DFT results

TaTiSi₄(110) surface (F222), 6.2 Å thick by r2SCAN -> work function 4.2 eV
hexagonal FeTe (P63/mmc), (10-10) surface, 10.7 Å film by LDA -> work function 4.8 eV [measured: FeTe (P4/nmm): work function 4.43 eV (film, 10 layers, (001) face, UPS)]
α-argentic fluoride, ultrathin sheet, 4-layer by rev-vdW-DF2 -> work function 7.1 eV
ZrTe₂ (zirconium(IV) telluride) (P-3m1), ultrathin sheet, 1-layer-thick film by LDA -> work function 5.1 eV
ZrGeTe(100) surface (P4/nmm), 7.7 Å thick by PBEsol -> work function 4.3 eV
CoTe₂ (cobalt ditelluride) (Pnnm), (010) surface plane, 9.3 Å thick by PBE -> work function 4.7 eV
SrCu2O3 (Cmmm), (100) surface, 5.9 Å film by LDA -> work function 4.4 eV
Ga₂In₂Se₃Te, selenium-site arsenic (site 3 of 3) in a sheet, x_As = 16.7% by PBE (remark: doubtful) -> work function 5.2 eV
ZnCdPt₂, thin (110)-oriented layer, thickness: approx. 8 Å by LDA -> work function 4.9 eV
CdI₂ (cadmium diiodide), cadmium-site aluminum in a sheet, 25% Al-doped, at an in-plane biaxial strain of +2.25% by PBE (remark: doubtful) -> work function 4.2 eV
TlCu₂Se₂(100) surface (I4/mmm), 7.6 Å thick by r2SCAN -> work function 5.2 eV
ZrTiNTe₂, zirconium-site hafnium in a sheet, substitution level 1/7 by r²SCAN+D3(BJ) (remark: doubtful) -> work function 4.5 eV
ThCr2Si2-type Ru₂BaAs₂(101) surface, 11.8 Å thick by LDA -> work function 4.5 eV
Mo₃Ta₃N₄(110) surface (P4mm), 8.5 Å thick by r²SCAN+rVV10 -> work function 3.6 eV
NbS₂ (niobium(IV) sulfide), sulfur-site chlorine in a sheet, substitution level 1/24 by PBEsol -> work function 5.5 eV
CsCl-type GaCo(110) surface, 8.2 Å thick by r²SCAN+rVV10 -> work function 5.0 eV
AuTl2 (I4/mcm), (101) surface, 11.4 Å film by PBE -> work function 3.6 eV
ZrNbP (Pnma), (001) surface, 16.5 Å film by WC -> work function 3.6 eV
ZrAs₂ (zirconium diarsenide) (Pnma), (010) surface plane, 5.5 Å thick by LDA -> work function 4.7 eV
Mo₂SiGe, thin (100)-oriented layer, thickness ≈ 10 Å, Nb substituted for the outermost Mo by r2SCAN -> work function 3.9 eV
Pd3P (Pnma), (010) surface, 7.4 Å film by PBEsol -> work function 4.8 eV
W₅Ti(010) surface (Cmmm), 13.5 Å thick by PBEsol -> work function 5.0 eV
PtNiGa2 (P4/mmm), (110) surface, 8.5 Å film by LDA -> work function 4.9 eV
B2 rhodium aluminide(110) surface (Pm-3m), 12.7 Å thick by optB86b-vdW -> work function 5.1 eV
SnSi2 (I4/mmm), (100) surface, 8.3 Å film by PBE -> work function 4.5 eV
FeB-type PtY(010) surface, 4.5 Å thick by PBE -> work function 3.5 eV
NiPtSi₂(110) surface (Pmc2₁), 8.8 Å thick by r2SCAN -> work function 4.9 eV
Ni2GeSi (P21), (100) surface, 9.3 Å film by revPBE -> work function 4.3 eV
Pt₂Mo, thin (001)-oriented layer, thickness ≈ 12 Å, Ni substituted for the outermost Pt by r²SCAN+rVV10 -> work function 5.2 eV
auricupride (Cu₃Au), (111) surface plane, 6.5 Å thick by revPBE -> work function 4.6 eV
SnPt₂Li(10-10) surface (P6₃/mmc), 11.7 Å thick by PBE -> work function 4.6 eV
TiAl (titanium monoaluminide) (P4/nmm), (100) surface plane, 9.8 Å thick by LDA -> work function 3.7 eV